DFT results

compound; symmetry; case; method; remark; result; measured
Li2VF5; C2/c; -; r2SCAN+U; -; average volume per atom 10.4 Å^3/atom; -
CaPtP; P6₃/mmc; (10-13) surface plane; r2SCAN+rVV10; -; surface formation energy 1.26 J/m^2; -
Ca₄Ni₂RuC₅; C2; (100) surface plane, non-spin-polarized; r²SCAN; -; work function Φ 2.01 eV; -
CsTaSBr₄; C2; -; HSE06; -; calculated bandgap energy 3.24 eV; -
Ti2InN; P63/mmc; -; PBEsol; -; 300 K nanowire resistivity for a square cross section 8 nm on a side 50.9 μΩ-cm; -
Ga₄Se₃S; P6₃mc; -; r2SCAN+rVV10; -; net magnetic moment μ 0.00 μB/atom; -
B1 titanium carbide; -; -; r²SCAN; -; "square root of the Fermi-surface average of v_F² 6.94 10⁵ m/s; ωp,a 3.89 eV; ωp,b 3.89 eV; plasma frequency ωp along c 3.89 eV"; -
W3Ni2N; P4132; -; G0W0@r2SCAN; -; "hot-electron lifetime at 2 eV (G0W0) 9.5 fs; electron λ_inel (2 eV, G₀W₀) 1.3 nm; electron λ_inel (5 eV, G₀W₀) 0.4 nm; G0W0 hole lifetime at 2 eV 3.5 fs; hole IMFP at 2 eV (G0W0) 0.3 nm"; -
Sr₅Ir₆O₁₈; Im-3; -; r²SCAN; -; E_form -1.58 eV atom⁻¹; -
La₄CoIn; C2/m; -; r2SCAN+rVV10; -; average volume per atom 29.5 Å^3/atom; -
ZnCo₃Fe₈O₁₆; P1; -; r2SCAN+U; -; average volume per atom 10.6 Å^3/atom; -
BaNi₂Ge; Pmmn; -; r²SCAN; -; "electrical resistivity of a square nanowire 8 nm wide at room temperature (r2SCAN, with any SOC correction) 18.7 μΩ-cm; r2SCAN Drude scattering time τ of electrons at room temperature, including any SOC correction 20.4 fs; r2SCAN Ziman electron-phonon resistivity at 77 K, SOC-corrected where applicable 3.59 μΩ-cm; r2SCAN plasma frequency 3.49 eV; phonon-limited TCR at room temperature (r2SCAN, including any SOC correction) 0.353 % per K; resistivity anisotropy ρ_max/ρ_min (r2SCAN, with any spin-orbit correction) 15.93"; -
Mn₅O₈; C2/m; -; HSE06, on the structure from r2SCAN, of the electrons alone, at long wavelengths; -; "birefringence 0.362; refr. index 2.468"; -
Sr₂AlO₄; I4/mmm; -; r²SCAN; -; bulk modulus K 126 GPa; -
Ti6C2N; P42/mnm; -; phonons alone in r2SCAN, at 300 K; -; "electronic mean free path ℓ at room temperature from r²SCAN, with any spin–orbit coupling correction included 4.8 nm; ρph(300 K) from r2SCAN with any SOC correction 27.58 μΩ-cm"; -
CdZn3Se4; Pmn21; temperature: 600, bands: hse06, carriers: holes, doping: 19; strained cells' stresses (r2SCAN); -; input longitudinal modulus for the AMSET calculation 94 GPa; -
Ge4Te3Se; P2/c; -; r2SCAN+rVV10; -; average volume per atom 25.9 Å^3/atom; -
Mn₅Sn₇; I4mm; -; r²SCAN; -; bulk modulus K 54 GPa; -
Bi₂OSe₂; C2/m; temperature: 600, bands: hse06, carriers: electrons, doping: 19; r2SCAN's bands fitted to HSE06's (without spin-orbit coupling); -; electronic gap of the bands employed (HSE06 hybrid functional) 1.41 eV; -
Zr₃GeO₈; I-42m; -; HSE06; -; calculated bandgap energy 5.77 eV; -
CaVO₂; R-3m; -; r²SCAN; without LO-TO splitting; ω_max(Γ) 484 1/cm; -
Hf₄MnZn₃; P4/mmm; -; r²SCAN; -; E_form -0.21 eV atom⁻¹; -
lanthanum tantalum oxynitride; Fmmm; (001) surface plane; r²SCAN; -; surface formation energy 1.53 J/m^2; -
Fe3Ni13; Im-3m; (110) surface; r²SCAN; -; surface formation energy 2.57 J/m^2; -
Ag2InGaTe4; I-4; -; HSEsol; -; average volume per atom 31.2 Å^3/atom; -
Ac₄P₃Se; Cmmm; -; r²SCAN; -; "density 7.15 g/cm3; formation energy ΔEcp relative to the most competing phases -1 meV/atom; cohesive energy per atom 5.27 eV atom⁻¹; electronic density of states at the Fermi level N(EF) 0.24 per eV per atom"; -
Ba₃SiBr₂; Immm; -; r2SCAN+rVV10; -; average volume per atom 38.4 Å^3/atom; -
MnCoB₂; Pmc2₁; -; r²SCAN; -; "largest atom-resolved magnetic moment 2.19 μB; magnetic polarization J 0.84 T; unsigned degree of spin polarisation at EF 49 %; FM stabilisation energy against the most favourable competing order 48 meV per magnetic atom"; Co0.5Mn0.5B (alloy, Pnma): saturation moment per atom 0.4245 μB (VSM)
Ba₂AsBr; R-3m; -; r²SCAN; -; "lattice thermal conductivity along the most conductive direction at room temperature (BTE, r2SCAN) 2.32 W/mK; increase in κL from natural abundance to isotopically pure at room temperature in r2SCAN 0.43 %"; -
Nb₅Se₈; C2/m; -; r2SCAN+rVV10; -; bulk modulus K 62 GPa; -
CuZn₃InS₅; P1; -; perturbation theory (r2SCAN); -; ε∞ used in AMSET 6.2; -
La2Sn2O7; Fd-3m; -; r²SCAN; -; bulk modulus K 177 GPa; bulk modulus 190 GPa (polycrystal, ultrasonic resonance)